DFT results

According to GGA-PBEsol, Zr5CoSb3 (P63/mcm) has an enthalpy of formation of -0.75 eV atom⁻¹. At the r²SCAN level, dicobalt trioxide (Pbcn) shows a volumetric mass density of 6.76 g/cm^3, an energy relative to competing phases of 43 meV/atom and a cohesion energy of 4.88 eV atom⁻¹. When Co2O3 (phase not stated) is measured, the density is 5.18 g/cm³ (288 to 298 K). According to GGA-PBEsol, Y₂Zr₆N₇ (Fm3̄m) has a V/N of 13.2 Å³/atom. According to r²SCAN+rVV10, the (0001) LiPd₂ surface (R3̄m) has a surface energy per unit area of 1.28 J/m^2. At the r²SCAN+rVV10 level, LiBiTe₂ (Fd3̄m) shows a volumetric mass density of 6.68 g/cm^3, an energy relative to competing phases of 6 meV/atom and a cohesion energy of 2.90 eV atom⁻¹. According to r²SCAN, the (101) Rb₆Sn₂O₇ surface (P2₁) has an ionization potential of 3.90 eV. According to r²SCAN+rVV10, Sc3P2Te (P-3m1) has an enthalpy of formation of -1.65 eV atom⁻¹. At the r²SCAN level, the (210) cesium tetrabromogallate surface (Pnma) shows a surface energy per unit area of 0.07 J/m^2. According to r²SCAN+rVV10, the (10-17) surface of Pb4AsP3 (R-3) (remark: may be polar) has a surface energy per unit area of 0.52 J/m^2. At the r²SCAN level, the (041) surface of LiMnIr6 (Pmmm) shows a workfunction of 5.02 eV. At the r²SCAN+U level, KAgV₂Te₂O₁₂ (P3̄) shows a bulk modulus B0 of 70 GPa. At the r²SCAN level, Cs2Rb3KTa2O8 (R3) shows a V/N of 23.7 Å³/atom. According to Eliashberg theory (on r²SCAN's linear response, with PBEsol's spin-orbit correction), HfTe (P4/nmm) (spin-orbit: if heavy) has an intrinsic coherence length ξ0 (r²SCAN, SOC-corrected where applicable) of 580 nm and a r2SCAN λ⟨ω²⟩ with spin-orbit correction where applied of 70 meV². According to r²SCAN+rVV10, CaCd₂Sb₂ (P3̄m1) (temperature: 300) has a highest principal lattice thermal conductivity (LTC) at 300 K from an r2SCAN phonon BTE calculation of 2.39 W/mK, a r2SCAN-BTE orientationally averaged lattice thermal conductivity at 300 K in the isotopically pure limit of 2.21 W/mK, a four-phonon contribution to the total scattering rate of heat-carrying phonons at 300 K (BTE, r2SCAN) of 15.4 %, a κ-weighted median phonon MFP (r2SCAN, BTE, 300 K) of 40.0 nm, a lattice thermal conductivity κa at 300 K from r2SCAN BTE calculations of 2.39 W/mK and a r2SCAN lattice thermal conductivity κL in the b direction at 300 K from the phonon Boltzmann equation of 2.39 W/mK. When CaCd2Sb2 (P-3m1) is measured, the thermal conductivity is 1.06 W/(m K) (295 K, less the electrons' part, measured total less a negligible Wiedemann-Franz part). At the r²SCAN+rVV10 level, the (530) In₄AlN₅ surface (Cmc2₁) shows a surface energy per unit area of 1.85 J/m^2. According to r²SCAN, CrBe₇ (Fm3̄m) has a V/N of 8.6 Å³/atom. According to r²SCAN+U+rVV10, the (011) surface of Cu(CO)(HF)(BF4) (P21/m) has a surface energy per unit area of 0.16 J/m^2. At the r²SCAN level, YbW₄C₄ (I4/m) shows a bulk modulus B0 of 221 GPa. According to DD-r²SCANH with spin-orbit coupling, beryllium telluride (P4₂/mnm) has a theoretical Eg of 2.73 eV. In experiments on BeTe (zinc blende, F-43m), the band gap is 2.8 eV (300 K, indirect, optical reflection). At the r²SCAN level, YAgO₂ (P6₃/mmc) shows a V/N of 16.5 Å³/atom. At the r²SCAN+rVV10 level, TlCuHfSe₃ (Cmcm) shows a bulk modulus B0 of 46 GPa. At the HSE level, MgVO₃ (Cmcm) (remark: without scattering by spins) shows a κph(600 K) along a from HSE06 Boltzmann transport calculations of 6.84 W/mK, a phononic thermal conductivity κph parallel to the crystallographic b axis at 600 K from the BTE at the HSE06 level of 5.48 W/mK, a lattice thermal conductivity along the c axis at 600 K (BTE, HSE06) of 7.42 W/mK, an isotropic average of κl at 600 K in the absence of isotopic disorder (HSE06 Boltzmann transport calculation) of 6.60 W/mK and a κL along the highest-κL direction (BTE, HSE06, 600 K) of 7.42 W/mK. At the a thermal average over PBEsol's bands (fitted to HSE06's) level, GeBr2 (P21/m) (carriers: electrons) shows an electron conductivity effective mass (HSE06) of 0.275 mₑ. According to r²SCAN, Reuss's bound at 300 K, FeSi-type osmium monosilicide (P2₁3) has a bulk modulus (Reuss bound) at 300 K calculated with r²SCAN of 219.2 GPa. According to r²SCAN, fluorite-type lanthanum dihydride has a phonon-limited resistivity at 300 K along the most conductive direction (r2SCAN) of 21.14 μΩ-cm, a ρ_max/ρ_min over crystal directions in r2SCAN of 1.00, a r2SCAN electron-phonon resistivity at 77 K in the Ziman approximation of 3.68 μΩ-cm, a temperature coefficient of the phonon-limited resistivity at 300 K in r2SCAN of 0.390 % per K, a Drude mean free time of electrons at 300 K from the r2SCAN functional of 14.7 fs and a ħω_p (r²SCAN) of 3.97 eV. As measured, LaH2 (Fm-3m) has a plasma energy of 3.88 eV (film, ellipsometry). According to r²SCANh, Cs2RbHf3Ge3SbO16 (Cc) has a theoretical Eg of 5.21 eV. At the r²SCAN+rVV10 level, SnP₂S₆ (R3) shows a volumetric mass density of 3.04 g/cm^3, an energy relative to competing phases of -48 meV/atom and a cohesion energy of 3.60 eV atom⁻¹. According to r²SCAN+rVV10, In₇Ir₉S₂₄ (R3) has a lattice thermal conductivity κa at 300 K from r2SCAN BTE calculations of 6.88 W/mK, a r2SCAN lattice thermal conductivity κL in the b direction at 300 K from the phonon Boltzmann equation of 6.88 W/mK, a lattice thermal conductivity along [001] at 300 K obtained by solving the BTE with r2SCAN force constants of 4.75 W/mK, a κ-weighted median phonon MFP (r2SCAN, BTE, 300 K) of 133.9 nm, a r2SCAN-BTE orientationally averaged lattice thermal conductivity at 300 K in the isotopically pure limit of 6.18 W/mK and a four-phonon contribution to the total scattering rate of heat-carrying phonons at 300 K (BTE, r2SCAN) of 4.0 %. According to HSE, Bi₁₂GeO₂₀ (I23) has a theoretical minimum direct band gap of 4.03 eV, a volumetric mass density of 9.04 g/cm^3 and an energy relative to competing phases of -5 meV/atom. In experiments on Bi12GeO20 (I23), the density is 9.22 g/cm³. According to GGA-PBEsol, the (103) YCo₂B₂ surface (I4/mmm) (without spin polarization) has a surface energy per unit area of 2.33 J/m^2. At the LDA level, HgInPb₃Bi (P6̄) shows an enthalpy of formation of 0.03 eV atom⁻¹. According to r²SCAN, TiCuAu₃ (Cm) (remark: the magnetic order is undecided) has a magnetization M of 0.00 μ_B/atom.